compound & symmetry & system & functional & remark & calculated band gap [eV] & observed \\
\hline
ordered Sc$_{0.125}$Ga$_{0.125}$Al$_{0.75}$N & C2/m, no. 12 & (100) biaxial strain, ε = +1.5% & GGA-PBE & - & 2.71 & - \\
Ga1 N4 Sc2 Y1 & I$\bar{4}$m2, no. 119 & constrained to the YSc$_{2}$InN$_{4}$ lattice & GGA-PBEsol & - & 0.44 & - \\
silicon(IV) selenide (SiSe$_{2}$) & Ibam, no. 72 & - & GGA-PBE & - & 1.46 & SiSe2 (phase not stated): band gap = 2.4 eV \\
Ca1 O2 Zn1 & P$\bar{6}$m2, no. 187 & - & GGA-PBEsol & - & 0.76 & - \\
otavite (cadmium(II) carbonate) & R$\bar{3}$c, no. 167 & (0001) biaxial strain, ε = +4.5% & GGA-PBEsol & - & 2.38 & - \\
ordered In$_{0.75}$Ga$_{0.25}$P & R3m, no. 160 & (0001) biaxial strain, ε = -1.6% & GGA-PBEsol & - & 0.55 & In0.75Ga0.25P (P63mc): band gap = 1.6 eV (nanostructure, 10 K, photoluminescence assigned to band-to-band emission) \\
GdCuSn & P63mc & +2% uniaxial strain along [1-100] & GGA-PBEsol & - & 0.00 & - \\
Mg3SSeTe & P3m1 & - & GGA-PBEsol & - & 1.41 & - \\
CuAu-ordered In$_{0.5}$Ga$_{0.5}$Sb & P$\bar{4}$m2, no. 115 & - & B3LYP & doubtful: the run may have ended in a false, metastable or unconverged electronic or spin state & 0.44 & In0.5Ga0.5Sb (alloy, F-43m): band gap = 0.34 eV \\
anti-Ruddlesden-Popper Ca$_{4}$Sb$_{2}$O & - & - & HSE06@PBE & - & 1.67 & - \\
Pb8SeTe7 & C2/m & +0.8% uniaxial strain along [010] & GGA-PBE & - & 0.73 & - \\
Mg2SiSe6S & - & sheet & PW91 & doubtful: the cells may differ in a second way, such as a distortion that only some of them made, so their differences needn't come from the stated change & 1.35 & - \\
ordered MoSe$_{0.5}$S$_{1.5}$ & - & two-dimensional structure, -2.4% uniaxial strain along the shortest lattice vector & GGA-PBEsol & - & 1.74 & - \\
In5GaTe6 & - & sheet & r2SCAN+rVV10 & - & 1.86 & - \\
CdZnO2 & P3m1 & +1.5% biaxial strain in the (0001) plane & GGA-PBEsol & - & 0.00 & - \\
ordered AlSb$_{0.5}$As$_{0.5}$ & P$\bar{4}$m2, no. 115 & - & GGA-PBEsol & - & 0.68 & - \\
nickelous oxide (NiO) & R$\bar{3}$m, no. 166 & - & GGA-PBE & doubtful & 0.91 & band gap = 4.0 eV (powder, O K-edge x-ray emission and absorption) \\
diniobium pentoxide (Nb$_{2}$O$_{5}$) & I4/mmm, no. 139 & at 2 GPa & GGA-PBEsol & - & 1.02 & Nb2O5 (phase not stated) at ambient pressure: band gap = 3.4 eV (approximate) \\
Bi1 O6 Ru2 Ti1 & R3, no. 146 & (11$\bar{2}$0) biaxial strain, ε = +1% & vdW-DF-cx & - & 0.00 & - \\
Co1 Ge4 Ni1 Pd2 & Pm, no. 6 & at 9 GPa & GGA-PBE & - & 0.00 & - \\
Cd5 Se6 Zn1 & P$\bar{3}$m1, no. 164 & - & PBE+D3 & - & 0.00 & - \\
P3 S1 Se2 & P$\bar{3}$m1, no. 164 & - & GGA-PBE & - & 0.00 & - \\
Ba1 Nb2 O6 Pb1 & Fm$\bar{3}$m, no. 225 & - & GGA-PBE & - & 0.00 & - \\
In1 N3 Sc1 Y1 & I4mm, no. 107 & (100) biaxial strain, ε = +2% & GLLB-SC & - & 1.72 & - \\